At the r2SCAN level, Ti8Hg4Mg8O11 (P-3m1, no. 164) (remark: the magnetic order is undecided) shows a largest atomic magnetic moment of 0.64 μB, a μ_0M_s of 0.00 T, an abs((N_↑ − N_↓)/(N_↑ + N_↓)) at E_F of 0.00 % and an energetic preference for ferromagnetism over the lowest-lying alternative ordering of -1 meV per magnetic atom.
According to r2SCAN, CoMn2 (I4/mmm, no. 139) has a largest atomic magnetic moment of 3.41 μB, a μ_0M_s of 0.00 T, an abs((N_↑ − N_↓)/(N_↑ + N_↓)) at E_F of 0.00 % and an energetic preference for ferromagnetism over the lowest-lying alternative ordering of -180 meV per magnetic atom.
According to r2SCAN+rVV10, CrTaO4 (I41md) has a largest atomic magnetic moment of 2.39 μB, a μ_0M_s of 0.00 T and an energetic preference for ferromagnetism over the lowest-lying alternative ordering of -3 meV per magnetic atom.
At the r2SCAN level, bcc Cr shows a largest atomic magnetic moment of 2.51 μB, a μ_0M_s of 0.00 T, an abs((N_↑ − N_↓)/(N_↑ + N_↓)) at E_F of 0.00 % and an energetic preference for ferromagnetism over the lowest-lying alternative ordering of -260.3 meV per magnetic atom. In experiments on it, the ordered moment is 0.59 μB (bcc, for Cr, antiferromagnetic, bulk).
According to r2SCAN+U, Mo7Ta16CrO48 (P1, no. 1) (remark: the magnetic order is undecided) has a largest atomic magnetic moment of 3.17 μB, a μ_0M_s of 0.00 T and an energetic preference for ferromagnetism over the lowest-lying alternative ordering of -10.9 meV per magnetic atom.
At the r2SCAN+U+rVV10 level, Cu4Al5Si4O18 (Pm) (remark: the magnetic order is undecided) shows a largest atomic magnetic moment of 0.69 μB, a μ_0M_s of 0.04 T and an energetic preference for ferromagnetism over the lowest-lying alternative ordering of 0.0 meV per magnetic atom.
At the r2SCAN level, InIrNi6 (Fm-3m, no. 225) shows a largest atomic magnetic moment of 0.55 μB, a μ_0M_s of 0.41 T, an abs((N_↑ − N_↓)/(N_↑ + N_↓)) at E_F of 30 % and an energetic preference for ferromagnetism over the lowest-lying alternative ordering of 19 meV per magnetic atom.
According to r2SCAN, PtNa3O4 (P2/c, no. 13) has a largest atomic magnetic moment of 0.28 μB, a μ_0M_s of 0.00 T and an energetic preference for ferromagnetism over the lowest-lying alternative ordering of -3 meV per magnetic atom.
According to r2SCAN+rVV10, Mg3MnB8F32 (C2/m, no. 12) (remark: the magnetic order is undecided) has a largest atomic magnetic moment of 4.25 μB, a μ_0M_s of 0.12 T and an energetic preference for ferromagnetism over the lowest-lying alternative ordering of 0.0 meV per magnetic atom.
According to r2SCAN, Ti2RuSi (Fm-3m) has a largest atomic magnetic moment of 0.68 μB, a μ_0M_s of 0.00 T, an abs((N_↑ − N_↓)/(N_↑ + N_↓)) at E_F of 0.00 % and an energetic preference for ferromagnetism over the lowest-lying alternative ordering of -18 meV per magnetic atom.
At the r2SCAN+U+rVV10 level, Cu3O2(O2) (P-1) shows a largest atomic magnetic moment of 0.65 μB and a μ_0M_s of 0.00 T.
At the r2SCAN+rVV10 level, AlSc22GdTe12S24 (Pm, no. 6) (remark: the magnetic order is undecided) shows a largest atomic magnetic moment of 6.95 μB, a μ_0M_s of 0.05 T and an energetic preference for ferromagnetism over the lowest-lying alternative ordering of 0.0 meV per magnetic atom.
According to r2SCAN+rVV10, ScGdRb2O4 (Pnnm, no. 58) has a largest atomic magnetic moment of 6.85 μB, a μ_0M_s of 0.00 T and an energetic preference for ferromagnetism over the lowest-lying alternative ordering of -2 meV per magnetic atom.
At the r2SCANh level, MoAl6InAg8F32 (P-1, no. 2) (remark: the magnetic order is undecided) shows a largest atomic magnetic moment of 1.68 μB and a μ_0M_s of 0.06 T.
According to r2SCAN, Cr2B3 (Cmcm, no. 63) has a largest atomic magnetic moment of 1.70 μB, a μ_0M_s of 0.00 T and an abs((N_↑ − N_↓)/(N_↑ + N_↓)) at E_F of 0.00 %.
According to r2SCAN+U, WMg2O6 (C2/c, no. 15) (remark: the magnetic order is undecided) has a largest atomic magnetic moment of 0.81 μB, a μ_0M_s of 0.00 T and an energetic preference for ferromagnetism over the lowest-lying alternative ordering of 0.0 meV per magnetic atom.
According to r2SCAN, NaCa15Ir8Ta8O48 (P1) (remark: the magnetic order is undecided) has a largest atomic magnetic moment of 0.07 μB, a μ_0M_s of 0.01 T, an abs((N_↑ − N_↓)/(N_↑ + N_↓)) at E_F of 53 % and an energetic preference for ferromagnetism over the lowest-lying alternative ordering of 1 meV per magnetic atom.
According to r2SCAN, MnHfSi (Pnma, no. 62) has a largest atomic magnetic moment of 3.06 μB, a μ_0M_s of 0.00 T, an abs((N_↑ − N_↓)/(N_↑ + N_↓)) at E_F of 0.00 % and an energetic preference for ferromagnetism over the lowest-lying alternative ordering of -65 meV per magnetic atom.
According to r2SCAN+rVV10, MnF2 (P-3m1, no. 164) (remark: the magnetic order is undecided) has a largest atomic magnetic moment of 4.26 μB, a μ_0M_s of 1.51 T and an energetic preference for ferromagnetism over the lowest-lying alternative ordering of -1 meV per magnetic atom. Measurements on MnF2 (rutile, P42/mnm) find an ordered moment of 5 μB (for Mn).
According to r2SCAN, Ga3Co4Sc9 (P4/mmm, no. 123) has a largest atomic magnetic moment of 1.41 μB, a μ_0M_s of 0.00 T, an abs((N_↑ − N_↓)/(N_↑ + N_↓)) at E_F of 0.00 % and an energetic preference for ferromagnetism over the lowest-lying alternative ordering of -8 meV per magnetic atom.
According to r2SCAN, CuIr8O18 (P2/m) (remark: the magnetic order is undecided) has a largest atomic magnetic moment of 0.25 μB, a μ_0M_s of 0.00 T, an abs((N_↑ − N_↓)/(N_↑ + N_↓)) at E_F of 0.00 % and an energetic preference for ferromagnetism over the lowest-lying alternative ordering of -3 meV per magnetic atom.
According to HSE06, RaMo6O12 (P1) has a largest atomic magnetic moment of 0.69 μB and a μ_0M_s of 0.00 T.
According to r2SCAN, kagome SnFe has a largest atomic magnetic moment of 2.60 μB, a μ_0M_s of 0.76 T, an abs((N_↑ − N_↓)/(N_↑ + N_↓)) at E_F of 7 % and an energetic preference for ferromagnetism over the lowest-lying alternative ordering of 13 meV per magnetic atom. When it is measured, the ordered moment is 1.85 μB (hexagonal kagome (CoSn type), for Fe, 100 K).
According to r2SCAN, RuCoFe2 (Fm-3m, no. 225) has a largest atomic magnetic moment of 3.16 μB, a μ_0M_s of 2.11 T, an abs((N_↑ − N_↓)/(N_↑ + N_↓)) at E_F of 30 % and an energetic preference for ferromagnetism over the lowest-lying alternative ordering of 158 meV per magnetic atom.
At the r2SCAN+rVV10 level, MoIn31Se40S8 (P1, no. 1) shows a largest atomic magnetic moment of 1.87 μB, a μ_0M_s of 0.00 T and an energetic preference for ferromagnetism over the lowest-lying alternative ordering of -3 meV per magnetic atom.
According to r2SCAN, Bi6IrO12 (R-3) has a largest atomic magnetic moment of 1.01 μB, a μ_0M_s of 0.00 T and an energetic preference for ferromagnetism over the lowest-lying alternative ordering of -83 meV per magnetic atom.
According to r2SCAN, La2Si (I4/mcm, no. 140) has a largest atomic magnetic moment of 0.22 μB, a μ_0M_s of 0.00 T, an abs((N_↑ − N_↓)/(N_↑ + N_↓)) at E_F of 0.00 % and an energetic preference for ferromagnetism over the lowest-lying alternative ordering of -25 meV per magnetic atom.
At the r2SCAN level, CuRu2Br6 (Cm) (remark: the magnetic order is undecided) shows a largest atomic magnetic moment of 0.33 μB, a μ_0M_s of 0.05 T, an abs((N_↑ − N_↓)/(N_↑ + N_↓)) at E_F of 98 % and an energetic preference for ferromagnetism over the lowest-lying alternative ordering of 2 meV per magnetic atom.
At the r2SCAN level, Pd4IrCo4 (I4/mmm, no. 139) shows a largest atomic magnetic moment of 2.25 μB, a μ_0M_s of 1.01 T, an abs((N_↑ − N_↓)/(N_↑ + N_↓)) at E_F of 63 % and an energetic preference for ferromagnetism over the lowest-lying alternative ordering of 16 meV per magnetic atom.
At the r2SCAN level, Zn3Au4Cu4Pt20Ni11 (Cmmm, no. 65) (remark: the magnetic order is undecided) shows a largest atomic magnetic moment of 1.11 μB, a μ_0M_s of 0.32 T, an abs((N_↑ − N_↓)/(N_↑ + N_↓)) at E_F of 45 % and an energetic preference for ferromagnetism over the lowest-lying alternative ordering of -1 meV per magnetic atom.
According to r2SCAN, EuZn7Ni8C32N32 (I-42m, no. 121) (remark: the magnetic order is undecided) has a largest atomic magnetic moment of 6.62 μB, a μ_0M_s of 0.06 T and an energetic preference for ferromagnetism over the lowest-lying alternative ordering of 0.0 meV per magnetic atom.
According to r2SCAN, Sc2ZrB5 (Cmcm) (remark: the magnetic order is undecided) has a largest atomic magnetic moment of 0.13 μB, a μ_0M_s of 0.05 T and an abs((N_↑ − N_↓)/(N_↑ + N_↓)) at E_F of 22 %.